Task: estimate the G0W0 with spin-orbit coupling result for tetragonal MgAl2GeN4 in I-42m.
Answer: computed band gap 5.40 eV

Task: estimate the r2SCAN+rVV10 result for orthorhombic K2CuNbS4 in Fddd.
Answer: lattice thermal conductivity along a at 300 K by the Boltzmann equation in r2SCAN 1.61 W/(m K), lattice thermal conductivity along b at 300 K by the Boltzmann equation in r2SCAN 0.62 W/(m K), lattice thermal conductivity along c at 300 K by the Boltzmann equation in r2SCAN 0.48 W/(m K), free path beyond which half of the heat is carried at 300 K by the Boltzmann equation in r2SCAN 6.5 nm, mean lattice thermal conductivity with one isotope of each element at 300 K by the Boltzmann equation in r2SCAN 0.91 W/(m K) and share of the heat-carrying phonons' scattering that is by four-phonon collisions at 300 K by the Boltzmann equation in r2SCAN 19.1 %

Q: What does r²SCAN give for rhombohedral Y2PS in R-3m?
A: The density is 4.53 g/cm³, the energy above competing phases is -5 meV/atom and the states at Fermi level is 0.31 per eV per atom.

Q: What does r²SCAN give for pekovite (SrSi2B2O8)?
A: The bulk modulus is 98 GPa.

Task: estimate the HSE06 result for Rb2PbO3 in Cmc21.
Answer: computed least direct gap 2.75 eV

Q: What does r²SCAN give for monoclinic Cs4Rb2O in P21/m?
A: The volume is 90.2 Å³/atom.

Task: estimate the r²SCAN result for a (102) slab of famatinite-type InGa3P4.
Answer: surface energy 0.84 J/m2

Task: estimate the r²SCAN result for orthorhombic SrTiO3 in Amm2.
Answer: computed Kane energy of the transition across the least direct gap 1.08 eV

Task: estimate the phonons at Γ and the response to a field (r2SCAN+rVV10) result for trigonal YCuTe2 in P3m1 (temperature: 600, carriers: electrons, doping: 19).
Answer: static permittivity, as AMSET was given it 16.6 and polar phonon's effective energy 22 meV

Q: What does r²SCAN give for a (010) slab of wurtzite-stannite Cu2CdGeS4?
A: The surface energy is 0.24 J/m2.

Experimentally, GaS (P63/mmc) has a hole mobility of 5 cm²/(V s) (single crystal, 298 K, Hall mobility, p-type, under illumination, photo-Hall effect).
Q: What does AMSET without the carriers' screening of phonons (r2SCAN's bands fitted to HSE06's, with spin-orbit coupling) give for beta-GaS in P63/mmc?
A: The mobility of holes at 300 K by AMSET is 84 cm²/(V s), the peak power factor with holes at 300 K by AMSET is 4.8 μW/(cm K²), the Seebeck coefficient with 10¹⁹ holes per cm³ at 300 K by AMSET is 263 μV/K, the peak figure of merit with holes at 300 K for an assumed lattice is 0.13, the mobility of holes at 300 K by AMSET along the second-best axis is 22 cm²/(V s) and the rate at which polar phonons scatter holes in the pure crystal at 300 K is 35.3 per ps.

Q: What does HSE06 give for rhombohedral CdInPSe in R3m (temperature: 300)?
A: The lattice thermal conductivity in its best direction at 300 K by the Boltzmann equation in HSE06 is 12.88 W/(m K), the mean lattice thermal conductivity with one isotope of each element at 300 K by the Boltzmann equation in HSE06 is 12.52 W/(m K), the share of the heat-carrying phonons' scattering that is by four-phonon collisions at 300 K by the Boltzmann equation in HSE06 is 17.1 %, the free path beyond which half of the heat is carried at 300 K by the Boltzmann equation in HSE06 is 209.0 nm, the lattice thermal conductivity along a at 300 K by the Boltzmann equation in HSE06 is 12.88 W/(m K) and the lattice thermal conductivity along b at 300 K by the Boltzmann equation in HSE06 is 12.88 W/(m K).

Q: What does r²SCAN give for Ca3ZnTe4 in P-43m?
A: The electronic permittivity by r2SCAN is 4.72.

Task: estimate the r2SCAN+DMFT at 600 K with no U on the anions, paramagnetic, from the conductivity under 0.5 eV result for AlTi3N2 MAX phase (double counting: following, bands: r2scan, kelvin: 600, wavelength: 5000).
Answer: plasma energy of the conductivity under 0.5 eV by DMFT 3.38 eV

Measurements on SrMoO4 (I41/a) find a thermal conductivity of 4.16 W/(m K) (along c, 295 K, quoted from Flournoy and Brixner 1965).
Task: estimate the Boltzmann equation in r2SCAN result for scheelite-type SrMoO4 in I41/a.
Answer: share of the lattice thermal conductivity that is tunnelling between modes at 300 K by the Boltzmann equation in r2SCAN 7.45 %, ratio of the best direction's lattice thermal conductivity to the worst's at 300 K by the Boltzmann equation in r2SCAN 1.17, lattice thermal conductivity in its worst direction at 300 K by the Boltzmann equation in r2SCAN 3.32 W/(m K), mean width of the phonons, as a share of their frequency, at 300 K by the Boltzmann equation in r2SCAN 2.13 %, mean lattice thermal conductivity at 300 K by the Boltzmann equation in r2SCAN 3.70 W/(m K) and mean lattice thermal conductivity in r2SCAN at 300 K in grains of 20 nm 2.1 W/(m K)

Q: What does r²SCAN give for a (100) slab of orthorhombic MgZnGa2 in Pnma?
A: The surface energy is 0.76 J/m2.